BiTe in F-43m was studied in GFN1-xTB (tight binding), where its volume equals 46 Å³/atom. Measurements on BiTe (P-3m1) find a volume of 33.94 Å³/atom (diffraction). CsCl-type rhodium aluminide (+1.5% biaxial strain in the (001) plane) was studied in MACE-MPA-0 (machine-learned potential), where its volume equals 14 Å³/atom. LiSc2BiO6 in R3 was studied in hybrid DFT (HSE06), where its volume equals 12 Å³/atom. orthorhombic LuFeSi in Cmcm was studied in DFT (r2SCAN) (remark: doubtful: it relaxed to a cell whose proportions differ from the given one's by over 8%), where its volume equals 17 Å³/atom. 1T-niobium diselenide (+1.2% uniaxial strain along [11-20]) was studied in GFN1-xTB (tight binding), where its volume equals 17 Å³/atom. Measurements on unstrained NbSe2 (P-6m2) find a volume of 22.24 Å³/atom (diffraction). Within HSE03, VPdSi in Pnma (remark: doubtful) is found to have a volume of 14 Å³/atom. Within DFT (r2SCAN), D019 Ti3In (+0.5% biaxial strain in the (0001) plane) is found to have a volume of 18 Å³/atom. monoclinic AgCNS in C2/c (+1.5% uniaxial strain along [100]) was studied in DFT (PBEsol), where its volume equals 17 Å³/atom. In the lab, unstrained AgCNS (C2/c) shows a volume of 17.71 Å³/atom (diffraction). InGa4As4Sb in Cm was studied in DFT (PBEsol), where its volume equals 25 Å³/atom. Within PET-OMat-S (machine-learned potential), monoclinic Fe3Sn4 in C2/m is found to have a volume of 19 Å³/atom. Within MACE-MPA-0 (machine-learned potential), triclinic Li2SOH2 in P1 (P1 order with 58% unlike pairs) is found to have a volume of 12 Å³/atom. Within DFT-LDA, tetragonal Na2InBO4 in I-4 is found to have a volume of 11 Å³/atom. Within PET-MAD-S 1.6 (machine-learned potential), hexagonal La3CuZrS7 in P63 (+2.4% biaxial strain in the (10-10) plane) is found to have a volume of 24 Å³/atom. rhombohedral LiMnC2O6 in R-3 was studied in DFT (r2SCAN), where its volume equals 9 Å³/atom. monoclinic NiAg2CuO4 in P2/m (+0.5% biaxial strain in the (001) plane) was studied in DFT (PBEsol) (remark: doubtful), where its volume equals 11 Å³/atom. orthorhombic ZrNbW in Imma was studied in PET-OMAD-S (machine-learned potential), where its volume equals 19 Å³/atom. orthorhombic Cu2CdGeSe2Te2 in Fmm2 (-2.4% uniaxial strain along [100]) was studied in BEEF-vdW, where its volume equals 27 Å³/atom. trigonal SnPt2S4Se2 in P3m1 (+0.75% biaxial strain in the (0001) plane) was studied in rev-vdW-DF2, where its volume equals 21 Å³/atom. HfTa3CN2 in Imm2 was studied in PET-OMAD-S (machine-learned potential), where its volume equals 12 Å³/atom. cubic silver phosphate (+1.5% biaxial strain in the (001) plane) was studied in DFT (PBEsol), where its volume equals 13 Å³/atom. When unstrained Ag3PO4 (P-43n) is measured, the volume is 13.68 Å³/atom (diffraction). Within DFT-LDA, orthorhombic ordered Cd0.25Mg0.75Te in Pmm2 is found to have a volume of 32 Å³/atom. orthorhombic MnCo2Zn3 in Cmmm (-0.5% biaxial strain in the (001) plane) was studied in MACE-MPA-0 (machine-learned potential), where its volume equals 13 Å³/atom. Within rev-vdW-DF2, orthorhombic SnO (tin monoxide) in Pca21 (-1.5% uniaxial strain along [100]) is found to have a volume of 19 Å³/atom. Experiment gives unstrained SnO (P4/nmm) a volume of 18.13 Å³/atom (296 K, diffraction). tetragonal Li4OBr2 in I4/mmm was studied in revTPSS, where its volume equals 14 Å³/atom. Within DFT-LDA, tetragonal Sr2CaRuO6 in I4/m (-2.4% biaxial strain in the (001) plane) is found to have a volume of 12 Å³/atom. Within BEEF-vdW, trigonal PbHgSeTe in P3m1 is found to have a volume of 40 Å³/atom. Within DFT (r2SCAN), γ-iron disilicide (+0.5% biaxial strain in the (111) plane) is found to have a volume of 13 Å³/atom. Experiment gives unstrained FeSi2 (P4/mmm) a volume of 12.47 Å³/atom (diffraction). Within MACE-MPA-0 (machine-learned potential), trigonal Ba3ScTi2O9 in P-3m1 is found to have a volume of 14 Å³/atom. Zr2Ta2NbCo in C2/m was studied in PET-OMAD-S (machine-learned potential), where its volume equals 18 Å³/atom. Within DFT (PBEsol), NbWMo2 in Fm-3m is found to have a volume of 16 Å³/atom. hexagonal HfCuIn in P-62m (+1.5% biaxial strain in the (0001) plane) was studied in PET-OMat-S (machine-learned potential), where its volume equals 18 Å³/atom. Within r2SCAN+rVV10, Mg3La3RuPd2 in P-62m is found to have a volume of 23 Å³/atom.